(NH4)2ReI6 (P4/mnc): calculated and measured properties

Volume. Calculations give 20.81 Å³/atom with r²SCAN+rVV10. Measurements give 20.53 Å³/atom (diffraction).